Hf2SnSe6 in P-31m, #162, nanosheet, thickness of 2 layers by DFT (LDA) (remark: doubtful: the gap is so narrow that the bands may be crossed or inverted) -> computed minimum direct band gap 0.422 eV
CdHg2Zn2Se5 in R3m, #160, (11-20) surface plane, 4.2 Å slab by HISS -> computed minimum direct band gap 2.828 eV
Y2Te3 in Fddd, #70 by HISS -> computed minimum direct band gap 1.562 eV
InAl4P4As in Imm2, #44, (0 1 0) surface plane, 7.9 Å slab by DFT-HSE06 -> computed minimum direct band gap 1.914 eV
CaZrO3, (010)-oriented film, thickness: approx. 10 Å, indexing: ordered cell by DFT-PBEsol -> computed minimum direct band gap 1.919 eV
SrO in P6_3/mmc, #194, (10-11) surface plane, 11.9 Å slab by N12-SX -> computed minimum direct band gap 3.180 eV [observed: bulk SrO (NaCl type, Fm-3m): smallest direct gap 5.79 eV (single crystal, 2 K, direct gap at X point)]
YSeF in P6_3/mmc, #194, (10-10) surface plane, 7.0 Å slab by DFT-PBEsol -> computed minimum direct band gap 2.378 eV
Cd3Zn2S5, (100) film, about 8 Å thick ({110} on the underlying cubic axes) by DFT-HSE06 -> computed minimum direct band gap 2.988 eV
chalcopyrite CdSiSb2 by DFT-HSE06 -> computed minimum direct band gap 0.882 eV, direction-averaged hole mass mh (harmonic mean) 0.117 m0
TiSnS3Se in Pm, #6, nanosheet, thickness of 2 layers by HISS (remark: doubtful: the step to a band edge, which was taken from another method's bands, may not hold here) -> computed minimum direct band gap 1.506 eV
Zr3S2Se3Te in Cm, #8, nanosheet, 1 monolayer by DFT-r2SCAN -> computed minimum direct band gap 0.458 eV
SrBe2N2 in I4/mcm, (100) surface, 5.6 Å film by HSE12 -> computed minimum direct band gap 2.611 eV
PdTl2F6 in Fm-3m, (110) surface, 9.0 Å film by DFT-HSE06 -> computed minimum direct band gap 3.750 eV
ordered Ge0.8Si0.2 in I4_1/amd, #141, (1 0 1) surface plane, 11.8 Å film with H-terminated surfaces by DFT-r2SCAN -> computed minimum direct band gap 1.100 eV [observed: Ge0.8Si0.2 (hexagonal (lonsdaleite, 2H) random alloy, P63/mmc): band gap 0.57 eV (nanostructure, 4 K, photoluminescence)]
Rb2K2OBr2 in I4/mmm, (100) surface, 10.3 Å film by HISS -> computed minimum direct band gap 2.599 eV
MgCd2Hg2Se5 in I-4m2, #119 by DFT-r2SCAN -> computed minimum direct band gap 0.496 eV